formula & symmetry & system & functional & remark & net magnetization [μB per atom] & experiment \\
\hline
Cr3LiO8 & #58 & [001] axis strained uniaxially by -1% & r2SCAN0 & not the ground state & 0.25 & - \\
In2NiF8 & #14 & - & r2SCAN meta-GGA & - & 0.18 & - \\
Ni2PtMn3Sb3 & #156 & - & GGA-PBEsol & - & 1.33 & - \\
TaRuSr2O6 & #123 & [110] axis strained uniaxially by +1.5% & GGA-PBEsol & - & 0.10 & - \\
CuPb2B2O6 & #166 & external pressure of 12 GPa & GGA-PBE & - & 0.09 & - \\
CoNi2Cu & P3m1 & - & GGA-PBE & - & 0.70 & - \\
Ni2CoMn & #47 & -0.8% (001) biaxial strain & r2SCAN meta-GGA & not the ground state & 1.68 & - \\
Ni2Fe3 & #12 & -2.25% axial strain along [001] at fixed cross-section & GGA-PBE & - & 1.78 & unstrained Fe0.6Ni0.4 (alloy, Fm-3m): saturation moment per atom = 1.78 μB (magnetisation) \\
L10 PtFe & - & - & GGA-PBEsol & - & 1.60 & net moment = 1.7 μB/atom \\
AlCo & #166 & - & r2SCAN meta-GGA & - & 0.54 & - \\
LaVO2S & P4/mmm & - & GGA-PBEsol & doubtful & 0.21 & - \\
VO & #139 & [110], [001] shear strain component = +5.4% & LAK & - & 0.00 & - \\
FePt3 & P4/mmm & +2.25% biaxial strain in the (001) plane & GGA-PBEsol & - & 0.00 & unstrained Fe0.25Pt0.75 (alloy, Fm-3m): saturation moment per atom = 0.94 μB (4.2 K, magnetization) \\
MnCuCaF6 & #163 & - & PBE+U & - & 0.44 & - \\
InCo6Eu12 & #204 & - & PBE+U & - & 4.31 & - \\
NiPtPdFe & #47 & lattice fixed to that of FeCoPtNi & GGA-PBEsol & - & 1.10 & - \\